compound & symmetry & system & method & remark & result & measured \\
\hline
ordered Ga$_{0.75}$Al$_{0.25}$P$_{0.25}$Sb$_{0.75}$ & R3m, No. 160 & - & mBEEF & - & DOS within ~0.2 eV of E$_F$ 0.031 states/eV per atom & - \\
ordered Cs$_{0.75}$Rb$_{1.25}$S & Pm, No. 6 & - & PET-OMAD-S (machine-learned potential) & without LO-TO splitting & maximum zone-center phonon frequency (no LO-TO splitting) 191 cm-1 & - \\
lithium peroxide (LiO) & P4$_2$/mnm, No. 136 & - & DFT-PBEsol & - & calculated VBM–CBM gap 3.18 eV & LiO (P63/mmc): optical gap 3.0 eV (powder, 295 K, UV/Vis diffuse reflectance) \\
CrHfWN$_3$ & P3m1, No. 156 & fixed CrTiWN$_3$ cell & PET-OMat-S (machine-learned potential) & - & lowest ω$_{opt}$(Γ) (< 0 if imaginary) 112.8 cm-1 & - \\